We ran PBE+D3(BJ) on trigonal NbWS₂Se₂ [P3m1, no. 156] and found that its density of states within about 0.4 eV of the Fermi level is 0.383 states/eV per atom.

We ran GGA-PBEsol on the (110) surface of MgAg2La [Fm-3m] (7.6 Å film) and found that its surface energy is 0.87 J/m2.

We ran MACE-MPA-0 (machine-learned potential) on a neutral missing Al atom (VAl) in cubic HgFeAl₄S₈ [F4̄3m, no. 216] (28-atom supercell, elemental reference states) and found that its formation energy is 4.40 eV.

We ran LAK on a Ca substitutional on Sc (CaSc) in rhombohedral ScIn₃O₆ [R3, no. 146] (1 out of 4) (remark: doubtful: it includes the strain energy of another functional's geometry) and found that its substitution energy is 4.38 eV.

We ran r²SCAN on the (100) surface of orthorhombic Cu2GeSe3 [Imm2] (7.9 Å film) and found that its mean distance to the nearest neighbour is 2.353 Å, its distance between the film's outermost nuclei is 6.530 Å and its shortest distance between two atoms is 2.328 Å.

We ran PET-OMat-S (machine-learned potential) on ZnIn2Te2Se2 [Fmm2] and found that its transverse speed of sound in a polycrystal is 1.710 km/s and its elastic Debye temperature is 178.2 K.

When a neutral missing Li atom (VLi) in cubic LiMg₂Pt [Fm3̄m, no. 225] (32-atom supercell, elemental reference states) is calculated with r²SCAN+rVV10 (remark: doubtful: it includes the strain energy of another functional's geometry), the formation energy is 0.48 eV.

When trigonal Ru₂Ni (112̄0) [P3̄m1, no. 164] (film thickness 6.6 Å) is calculated with GGA-PBEsol, the mean distance to the nearest neighbour is 2.475 Å, the distance between the film's outermost nuclei is 5.027 Å and the shortest distance between two atoms is 2.382 Å.

We ran HSE06@PBE on a (100)-oriented surface of tetragonal Sr₂MgWO₆ (strontium magnesium tungstate) [I4/m, no. 87] (film thickness 8.2 Å) and found that its theoretical smallest direct gap is 3.722 eV. Measurements on bulk Sr2MgWO6 (I4/m) find an optical gap of 3.6 eV (at room temperature, from the onset of optical absorption).

We ran GGA-PBE on monoclinic CdPb₃Sn₂S₆ [Pm, no. 6] and found that its density is 6.299 g/cm³, its lattice constant a is 7.199 Å, its lattice constant b is 4.164 Å, its lattice constant c is 10.23 Å, its β of the conventional cell is 90.21 ° and its mean distance from Pb to its 6 nearest neighbours is 2.989 Å.

We ran HSE06@PBE on monoclinic Ga₃AlAs₂PSb [Pm, no. 6] and found that its theoretical band gap is 1.07 eV.

When hexagonal Ge₃Sn₃P₆N₂ [P6̄, no. 174] is calculated with PET-MAD-S 1.6 (machine-learned potential), the formation energy is 0.06 eV/atom.

When a neutral N vacancy (site 4 of 8) in ScB7N8 [Cm] (48-atom cell) is calculated with rev-vdW-DF2, the mean outward shift of the defect site's first shell of neighbours is 0.030 Å and the largest shift of a host atom is 0.918 Å.

We ran r²SCAN on orthorhombic VCoSi [Pnma, no. 62] and found that its density of states within about 0.4 eV of the Fermi level is 0.619 states/eV per atom.

We ran GGA-PBE on zinc blende aluminum arsenide and found that its lattice constant a is 5.733 Å, its density is 3.592 g/cm³, its mean distance to the nearest neighbour is 2.482 Å and its mean distance from Al to its 4 nearest neighbours is 2.482 Å. Experimentally, it has a = 5.66 Å (zincblende, 291 K) and a density of 3.76 g/cm³ (cubic, 300 K).

When a Ge substitutional on N (GeN) in wurtzite aluminum nitride (+2.4% biaxial strain in the (0001) plane, 1/24 doping) is calculated with SevenNet-l3i5+D3(BJ) (machine-learned potential), the substitution energy is 7.30 eV.

When rhombohedral InGaS₃ (101̄0) [R32, no. 155] (film thickness 5.6 Å) is calculated with PBE+D4, the ionization energy is 6.19 eV.

When rhombohedral Lu₂PBi (112̄0) [R3̄m, no. 166] (film thickness 4.0 Å) is calculated with GGA-PBE, the electron affinity is 3.67 eV.

We ran GGA-PBE on Se substituting for Cl in corderoite (Hg3S2Cl2) [I213] (12.5% Se) and found that its net spin moment of the cell is 1 μB and its largest spin moment on one atom is 0.469 μB.

We ran vdW-DF-cx on ThCr2Si2-type LaIr₂Si₂ (100) (film thickness 8.3 Å) and found that its work function is 3.91 eV.

We ran PBE0@PBE on a slab cut parallel to the (0001) plane of In₂O₃ (indium(III) oxide) (roughly 10 angstroms thick) and found that its theoretical band gap is 3.40 eV.

We ran PBE+D3(BJ) on a Bi substitutional on W (BiW) (site 2 of 4) in trigonal W₄S₇Te [P3m1, no. 156] (8.33% Bi-doped) (remark: doubtful) and found that its net spin moment of the cell is 0.182 μB and its largest spin moment on one atom is 0.043 μB.

When orthorhombic WRuO₄ [Cmmm, no. 65] is calculated with GGA-PBEsol, the lowest optical phonon at the zone centre (negative if imaginary) is 129.3 cm⁻¹.

We ran r²SCAN+D3(BJ) on a freestanding sheet of beta-lead(II) oxide [Pbcm, no. 57] (layer count 3) and found that its cleavage energy is 0.36 J/m2.

We ran PET-OMAD-S (machine-learned potential) on 3C-silicon carbide and found that its bulk modulus is 213 GPa. Experiment gives it a bulk modulus of 224 GPa (β (cubic)).

When monoclinic YSc₅N₆ [C2/m, no. 12] is calculated with PET-OMAD-S (machine-learned potential), the shear modulus (Hill average) is 150.6 GPa and the Young's modulus (Hill average) is 358.2 GPa.

When monoclinic LiAsSe₂ [C2/m, no. 12] is calculated with GGA-PBEsol, the formation energy is -0.55 eV/atom.

When trigonal TiCuAl (112̄0) [P3m1, no. 156] (film thickness 4.2 Å) is calculated with PET-OMat-S (machine-learned potential), the surface energy is 1.46 J/m2.

When marcasite-type ruthenium diantimonide is calculated with PET-MAD-S 1.6 (machine-learned potential), the formation energy is -0.28 eV/atom. When RuSb2 (Pnnm) is measured, the formation enthalpy is -50.39 kJ/mol (powder, high-temperature direct synthesis calorimetry).

When the (010) surface of In2GaAs2Sb [Imm2] (19.3 Å film) is calculated with r²SCAN, the ionization energy is 4.74 eV.

We ran PBE+D3 on body-centered cubic lithium metal and found that its volume is 19.0 Å³/atom. In the lab, it shows a volume of 21.63 Å³/atom (293 K, diffraction).

When the (010) surface of Cd2SnO4 [Pbam] (5.0 Å film) is calculated with GGA-PBEsol, the theoretical band gap is 0.94 eV.